Computed values

1. cubic WPtGe₂ [Fm-3m]: DFT-PBE atomic volume 15.5 Å3/atom
2. ScInN2 [P4/mmm]: DFT (LDA) atomic volume 11.5 Å3/atom
3. 1T-palladium ditelluride, biaxial ε∥ = -1.2%, (0001) plane: DFT-PBE atomic volume 25.7 Å3/atom [experiment: unstrained PdTe2 (P-3m1): volume 23.90 Å³/atom (113 K, diffraction)]
4. trigonal ordered Ge₀.₂₅Si₀.₇₅ [P3m1], biaxial ε∥ = -2%, (0001) plane: DFT-PBEsol atomic volume 19.9 Å3/atom
5. CuAu-ordered GaAlN2 [P-4m2], +0.5% biaxial strain in the (001) plane: DFT-PBEsol atomic volume 11.0 Å3/atom
6. zincblende zinc sulfide [F-43m], biaxial ε∥ = +1%, (001) plane: Stillinger-Weber (force field) atomic volume 19.9 Å3/atom [experiment: unstrained ZnS (F-43m): volume 19.78 Å³/atom (diffraction)]
7. zincblende beryllium selenide [F-43m], [110] axis strained uniaxially by +2.4%: GFN1-xTB (tight binding) atomic volume 17.3 Å3/atom
8. B1 lead sulfide: DFT-PBEsol atomic volume 25.7 Å3/atom [experiment: volume 25.98 Å³/atom (200 K, diffraction)]
9. tetragonal TaTiC₂ [P4/mmm], SL with (m, n) = (1, 1): DFT-PBEsol atomic volume 10.5 Å3/atom
10. hcp Cd [P63/mmc], at 1 GPa: PBEsol+D3(BJ) atomic volume 19.4 Å3/atom [experiment: Cd (P63/mmc) at ambient pressure: volume 21.59 Å³/atom (diffraction)]
11. cubic BaCd₃O₄ [Pm-3m]: PBE+D3 atomic volume 16.0 Å3/atom
12. tetragonal MoSiAs [P4/nmm]: DFT-r2SCAN atomic volume 15.4 Å3/atom